When Sr3Fe2IrO9 (P-3m1) is calculated with r²SCAN+U shifted to the HSE06 gap, the refractive index at 589 nm (across c) is 2.97 and the refractive index at 589 nm (along c) is 3.25.
When Sr5Al9 (R-3m) is calculated with r2SCAN, the mean interband ε2 from 800 to 2500 nm is 34.
We ran r²SCAN+U shifted to the HSE06 gap on CaMnF6 (C2/m) and found that its onset of direct absorption at 1 per μm is 5.70 eV, its calculated onset above band gap is 0.12 eV, its onset of direct absorption at 10 per μm is 6.41 eV, its direct absorption at 589 nm is 0.00 per μm and its efficiency of an ideal solar cell 0.5 μm thick by direct absorption is 0.0 %.
We ran HSE06 on Bi2TeO6 (Cmce) and found that its calculated band gap is 2.84 eV.
We ran r²SCAN+rVV10 on BaCaMgSb2 (Cmc21) and found that its nearest neighbours (Mg–Sb) is 2.83 Å, its nearest neighbours (Ca–Sb) is 3.18 Å and its nearest neighbours (Ba–Sb) is 3.52 Å.
When Zr4CoNiBi2 (Pm) is calculated with r2SCAN, the quadrupole coupling size (Ni) is 17.3 MHz and the highest NQR line (Ni) is 8.65 MHz.
When Y3Ru2Rh (P4/mmm) is calculated with r2SCAN, the electrons per atom (filled shells, Y 4d) is 2.0, the band centre from the Fermi level (filled shells, Y 4d) is -1.95 eV, the electrons per atom (filled shells, Ru 4d) is 7.5, the band centre from the Fermi level (filled shells, Ru 4d) is -1.44 eV, the electrons per atom (filled shells, Rh 4d) is 8.5 and the band centre from the Fermi level (filled shells, Rh 4d) is -2.20 eV.
When LaAgSb2 (P4/nmm) is calculated with r²SCAN+rVV10, the mean Bader charge (La) is 1.52 e, the mean Bader charge (Ag) is -0.16 e and the mean Bader charge (Sb) is -0.68 e.
We ran r2SCAN on high-temperature LiTa3O8 (Pmma) and found that its volume is 12.3 Å³/atom. As measured, LiTa3O8 (C2/c) has a volume of 11.41 Å³/atom (diffraction).
We ran r2SCAN on BaCuPd2F8 (P-1) and found that its electron mass (along b) is 26 m_e.
We ran r2SCAN on wurtzite LaN (P63mc) and found that its hole mass (in the ab plane) is 1.7 m_e and its hole mass (along c) is 1.2 m_e.
We ran r2SCAN on Ti6MoRu5 (Immm) and found that its electrons per atom (filled shells, Ti 3d) is 2.8, its band centre from the Fermi level (filled shells, Ti 3d) is -2.12 eV, its electrons per atom (filled shells, Mo 4d) is 5.6, its band centre from the Fermi level (filled shells, Mo 4d) is -1.68 eV, its electrons per atom (filled shells, Ru 4d) is 7.4 and its band centre from the Fermi level (filled shells, Ru 4d) is -2.57 eV.